PET-OMat-S (machine-learned potential) gives tetragonal thallium monosulfide (I4/mcm) a V/N of 28 Å3/atom. Experiment gives it a volume of 25.76 Å³/atom (diffraction). PBE+U gives ordered Ba0.5Ca0.5Cr2O4 (Cmc21) a V/N of 14 Å3/atom. DFT (PBEsol) predicts that ordered Ba0.5Sr0.5ZrO3 (P4/mmm) has a V/N of 14 Å3/atom. DFT (PBE) gives lanthanum copper oxysulfide (LaCuOS) (P4/nmm) a V/N of 17 Å3/atom. Experimentally, it has a volume of 17.00 Å³/atom (diffraction).